First-principles data

Crystal & Space group & System & Theory & Remark & Result & measured \\
\hline
CrAu₈Ag₂(001) surface & P1̄ & 22.7 Å thick layer & PBEsol & not the ground state & E_vac − EF 4.93 eV & - \\
PdNiGe & P4/nmm & Mo_{Ni} defect, substituted fraction x = 1/8 & HISS & - & N(E) within ~0.4 eV of EF 0.297 states/eV per atom & - \\
La₂RuIrP₂O₂ & P4̄m2 & Ru_{Ir} (q = 0) defect, 32 atoms per supercell & r2SCAN & - & N(E) within ~0.4 eV of EF 0.140 states/eV per atom & - \\
V₅S₈ & C2/m & - & EV93 & - & N(E) within ~0.4 eV of EF 0.638 states/eV per atom; near-EF spin polarization 16.00 %; maximum local spin moment 1.614 μB & ordered moment = 1.5 μB (for V, neutron diffraction) \\
BaSe₂O₅ & C2/c & two-dimensional crystal, 1 layer thick & r2SCAN+D3(BJ) & - & ionization potential (IP) 6.55 eV & - \\
tetragonal AgInS₂ & - & - & HSE06 & - & E_form -0.55 eV atom⁻¹ & - \\
Zr2CoNiPd2Ge3 & Amm2 & - & HSE06 & - & E_form -0.59 eV atom⁻¹ & - \\
LaCoN₃(010) surface & C2/m & 8.0 Å thick layer & r2SCAN+rVV10 & - & calculated Eg^dir 0.391 eV & - \\
KMnF₃ & - & (100)-oriented slab, approximately 9 Å thick, with Br on the outermost F sites & HSE12 & - & calculated band gap 4.74 eV & - \\
Fr₂HgF₆ & Fm3̄m & V_{F} (q = 0) defect, 36 atoms per supercell & r2SCAN+SOC & doubtful: the average over energy may be far from the value at the Fermi level itself, and can even change the other way & N(E) within ~0.4 eV of EF 0.590 states/eV per atom & - \\
Pd2BiTe3 & P-3m1 & P substituting for Te, 1 in 18 & r2SCAN & - & lattice parameter along the a axis 8.121 Å; lattice parameter c 5.332 Å; average bond length at the dopant site (3 nearest neighbors) 2.440 Å; volume change per atom -1.252 % & - \\
ScZrSi(100) surface & P4/nmm & 12.0 Å thick layer & WC & - & N(E) within ~0.2 eV of EF 0.973 states/eV per atom & - \\